{"compound": "GeO₈Si₃", "space_group": "Cmmm, No. 65", "system": "ε_biax = +0.8% in the (001) plane", "method": "PBE", "hole effective mass (harmonic mean over directions) [m₀]": 1.310}
{"compound": "SrPbZr2O6", "space_group": "Pmm2", "system": "+1.6% biaxial strain in the (010) plane", "method": "MACE-MPA-0 (machine-learned potential)", "volume per atom [A^3/atom]": 15}
{"compound": "GeSc₂Te₄", "space_group": "I-4m2, No. 119", "method": "PET-MAD-S 1.6 (machine-learned potential)", "ΔH_f [eV/atom]": -1.0}
{"compound": "Zn6SSe3Te2", "space_group": "P3m1", "system": "at 1.5 GPa", "method": "GLLB-SC", "hole effective mass (harmonic mean over directions) [m₀]": 0.274}
{"compound": "Hg₂Se₃TeZn₂", "space_group": "Fmm2, No. 42", "system": "in the Cd₂Zn₂TeSe₃ lattice", "method": "PBE", "calculated E_g [eV]": 0.0}
{"compound": "As₂B₃GaN₂", "space_group": "Pmm2, No. 25", "method": "optB86b-vdW", "calculated E_g [eV]": 0.3}
{"compound": "boron nitride (BN)", "space_group": "P-6m2, No. 187", "system": "ε_biax = +3% in the (0001) plane", "method": "HSE06", "calculated E_g [eV]": 5.5, "experiment": "unstrained BN (P-6m2): optical gap 6.04 eV (deep-UV cryogenic micro-photoluminescence of the exciton)"}
{"compound": "Hg2STe", "space_group": "P-4m2", "method": "LDA", "volume per atom [A^3/atom]": 29}
{"compound": "I₈TiZr", "space_group": "P2, No. 3", "method": "PET-OMAD-S+D3(BJ) (machine-learned potential)", "lowest optical phonon frequency at Γ (imaginary shown as negative) [cm^-1]": 31.88}
{"compound": "Ge₄Si₆W₅", "space_group": "Cm, No. 8", "system": "ε_biax = +2% in the (001) plane", "method": "MACE-MPA-0 (machine-learned potential)", "total energy per atom referenced to zero strain [meV per atom]": 17.35, "mean biaxial stress (tension positive) [GPa]": 9.394}
{"compound": "tetragonal Ba122", "system": "uniaxial strain ε = +1.6% along [001]", "method": "r2SCAN+SOC", "calculated E_g [eV]": 0.0, "experiment": "unstrained BaFe2As2 (phase not stated): band gap 0 eV (a metal, no gap)"}
{"compound": "MoSi2-type Al₂Os", "method": "r²SCAN", "volume per atom [A^3/atom]": 14}
{"compound": "CuBiO2", "space_group": "R-3m", "system": "on the lattice of NaBiO2", "method": "WC", "Fermi velocity averaged over the Fermi surface [10⁵ m/s]": 2.348}
{"compound": "β-platinum(II) iodide", "space_group": "P2₁/c, No. 14", "system": "under +3% shear between [100] and [010]", "method": "PBE0@PBE", "calculated E_g [eV]": 2.4}
{"compound": "SiO2", "space_group": "Fd-3m", "system": "+1% biaxial strain in the (110) plane", "method": "PW91", "total energy per atom referenced to zero strain [meV per atom]": 2.607, "mean biaxial stress (tension positive) [GPa]": 2.364}
{"compound": "Hf₂NbO₈Ti", "space_group": "I-42m, No. 121", "method": "WC", "magnetic moment per atom [μB/atom]": 0.1}